Calculated properties

LAK run on Tl₂In₂IClBr₂ (space group P4mm) finished: calculated bandgap energy = 2.1 eV
HSEsol run on zinc-blende gallium monophosphide finished: calculated bandgap energy = 2.2 eV; vs measured: band gap = 2.3 eV (zinc-blende, indirect)
PBE0@PBE run on In2Ga3Al3N8 (space group Pm), +0.5% biaxial strain in the (100) plane finished: calculated bandgap energy = 3.3 eV
PBE0@PBE run on K₂MgHfO₄ (space group C2/m) finished: calculated bandgap energy = 6.4 eV
HSEsol run on monoclinic AlNbO4 (space group C2/m), -4.5% biaxial strain in the (001) plane, other dimensions held finished: calculated bandgap energy = 5.2 eV
PBE0 run on CdMnTe2 (space group Cmmm), +2% biaxial strain in the (100) plane finished: calculated bandgap energy = 0.0 eV; vs measured: unstrained CdMnTe2 (alloy, F-43m): band gap = 2.2 eV (293 K, optical absorption edge)
rev-vdW-DF2 run on Sr₂ZrSnO₆ (space group I4/m) finished: calculated bandgap energy = 4.2 eV
PBE run on Fe₆PtPd₅ (space group P4/mmm), [100] axis strained uniaxially by -1.6% finished: calculated bandgap energy = 0.0 eV
PBEsol+D3 run on Lu₃CuS₃Te₂ (space group P-62m), -1.5% (10-10) biaxial strain finished: calculated bandgap energy = 1.4 eV
PBEsol run on TlPbClI₂ (space group P4/mmm), under an applied pressure of 1.5 GPa finished: calculated bandgap energy = 0.7 eV
PBE run on BaSr₂Sn₃O₉ (space group P4/mmm), -3% (001) biaxial strain finished: calculated bandgap energy = 1.5 eV
r²SCAN run on hexagonal Mg₂Ni, under an applied pressure of 15 GPa finished: calculated bandgap energy = 0.0 eV